Computed values

## monoclinic ordered InP<sub>0.75</sub>As<sub>0.25</sub> (Cm), (001) plane strained biaxially by +1.5%, remaining dimensions unchanged
r2SCAN meta-GGA results
hole eff. mass (directional harmonic avg.): 0.136 m0
strain energy per atom: 5.330 meV per atom
average of the two in-plane principal stresses (tension taken as positive): 2.114 GPa

## wurtzite AlN (P63mc)
GW (G0W0@LDA) results
theoretical E<sub>g</sub> (direct): 5.851 eV
measured: band gap = 6.2 eV (wurtzite, 300 K, direct)

## B2 rhodium aluminide (Pm-3m), pressurized to 3 GPa
r2SCAN meta-GGA results
lattice parameter a: 2.964 Å
crystallographic density D<sub>x</sub>: 8.279 g/cm3
⟨d<sub>NN</sub>⟩: 2.567 Å
minimum first-shell coordination distance d<sub>min</sub> of Rh: 2.567 Å
longest Rh bond length in the first coordination shell: 2.567 Å
volumetric strain: -1.323 %
measured: RhAl (B2, Pm-3m) at ambient pressure: a = 2.981 Å; RhAl (Pm-3m) at ambient pressure: density = 8.1 g/cm³ (X-ray)

## monoclinic ordered Sn<sub>0.25</sub>Ge<sub>0.25</sub>Si<sub>0.5</sub>O<sub>2</sub> (C2), uniaxial [100] strain of -1.6%
r²SCAN+rVV10 results
theoretical VBM–CBM gap: 3.99 eV

## Sb2WO6 (Aea2), +4.5% biaxial strain in the (010) plane
HSE06@PBE results
theoretical VBM–CBM gap: 3.18 eV
measured: Sb2WO6 (P-1): band gap = 2.42 eV (nanostructure, UV-vis absorption edge of a suspension)

## orthorhombic Fe<sub>3</sub>Co<sub>2</sub>Pt (Cmmm)
MACE-MPA-0 (machine-learned potential) results
remark: doubtful: it relaxed to a cell whose proportions differ from the given one's by over 8%
isotropic shear modulus μ (Hill approximation): 58.02 GPa
Young's modulus E in the Hill approximation: 159.7 GPa
VRH Poisson's ratio: 0.376
longitudinal wave velocity of the polycrystalline aggregate: 5.265 km s⁻¹
isotropic aggregate V<sub>S</sub>: 2.347 km s⁻¹
θ<sub>D</sub> from the mean sound velocity: 338.6 K

## hcp Co (P63/mmc), -4.5% biaxial strain in the (0001) plane, other dimensions held
SevenNet-l3i5 (machine-learned potential) results
minimum optical phonon frequency ω<sub>min</sub> at the Γ point (imaginary modes negative): 158.5 cm^-1

## tetragonal Ba<sub>2</sub>ZnN<sub>2</sub> (I4/mmm), -1% isotropic strain within the (100) plane
r2SCAN meta-GGA results
theoretical E<sub>g</sub> (direct): 0.598 eV

## orthorhombic WTiSi<sub>2</sub> (Pmm2), +2% isotropic strain within the (001) plane
r2SCAN meta-GGA results
density of electronic states g(E) within roughly 0.2 eV on either side of the Fermi level: 0.359 states/eV per atom
avg. Fermi velocity v<sub>F</sub>: 6.546 10⁵ m/s
average of the two in-plane principal stresses (tension taken as positive): 6.043 GPa

## cubic tantalum (Im-3m), (001) plane strained biaxially by +2%, remaining dimensions unchanged
spline MEAM (force field) results
strain energy per atom: 20.32 meV per atom
average of the two in-plane principal stresses (tension taken as positive): 8.276 GPa

## Hf2ZrTiO8 (P-4m2), +1.6% biaxial strain in the (001) plane
DFT-LDA results
minimum optical phonon frequency ω<sub>min</sub> at the Γ point (imaginary modes negative): -188.5 cm^-1
average ε<sub>∞</sub>: 4.883

## monoclinic ordered Ta<sub>0.25</sub>Nb<sub>0.75</sub>N (C2), C2 ordering, 38% unlike pairs
LDA (VWN) results
density of electronic states g(E) within roughly 0.4 eV on either side of the Fermi level: 0.117 states/eV per atom

## tetragonal ordered NiGe<sub>0.5</sub>Si<sub>0.5</sub> (P4/mmm)
DFT (PBE) results
lattice parameter a: 2.793 Å
lattice constant c: 6.512 Å
crystallographic density D<sub>x</sub>: 7.131 g/cm3
⟨d<sub>NN</sub>⟩: 2.478 Å

## tetragonal TiMoN<sub>2</sub> (P4/mmm)
DFT (PBEsol) results
cell volume per atom: 9.6 Å³/atom

## C14 Laves phase BaMg<sub>2</sub>
PBE+D3(BJ) results
remark: doubtful: the cell isn't fully relaxed
density of electronic states g(E) within roughly 0.4 eV on either side of the Fermi level: 0.733 states/eV per atom

## orthorhombic tantalum pentoxide (Cmmm), -1.5% isotropic strain within the (001) plane
DFT (PBE) results
lattice parameter a: 3.813 Å
unit cell dimension b: 12.95 Å
lattice constant c: 3.897 Å
crystallographic density D<sub>x</sub>: 7.625 g/cm3
⟨d<sub>NN</sub>⟩: 1.930 Å
minimum first-shell coordination distance d<sub>min</sub> of O: 1.889 Å
measured: unstrained Ta2O5 (phase not stated): density = 8.2 g/cm³ (printed as specific gravity)

## rhombohedral InBNP (R3m)
r2SCAN meta-GGA results
remark: doubtful: it includes the strain energy of another functional's geometry
ΔH<sub>f</sub>: -0.28 eV/atom

## spinel mercury chromium sulfide, uniaxial [001] strain of -3%, laterally clamped
DFT-LDA results
magnetization M: 0.85 μ_B/atom
measured: unstrained HgCr2S4 (spinel, Fd-3m): saturation moment per atom = 0.757 μB (4 K)

## MnZnO3 (R32), +3% biaxial strain in the (0001) plane, other dimensions held
DFT (PBEsol) results
highest spin magnetic moment among all atomic sites: 2.309 Bohr magnetons
average of the two in-plane principal stresses (tension taken as positive): 12.83 GPa

## monoclinic Ge<sub>3</sub>HfO<sub>8</sub> (P2/m)
r2SCAN meta-GGA results
cell volume per atom: 10.1 Å³/atom

## tetragonal TaSbO<sub>5</sub> (I4mm)
PW91 results
electron band mass: 0.79 m0

## Hf2MoCN2 (P-3m1)
SevenNet-0 (machine-learned potential) results
C<sub>44</sub>: 105.6 GPa
VRH Poisson's ratio: 0.384
longitudinal wave velocity of the polycrystalline aggregate: 5.685 km s⁻¹
isotropic aggregate V<sub>S</sub>: 2.468 km s⁻¹
θ<sub>D</sub> from the mean sound velocity: 368.7 K

## tetragonal ordered Rb<sub>0.5</sub>K<sub>0.5</sub>Cl (P4/mmm), uniaxial [100] strain of +1.5%, laterally clamped
MACE-MPA-0 (machine-learned potential) results
strain energy per atom: 0.746 meV per atom
uniaxial normal stress (compression negative): 0.452 GPa

## trigonal AlBP<sub>2</sub> (P3m1)
HSE06 hybrid DFT results
theoretical VBM–CBM gap: 1.06 eV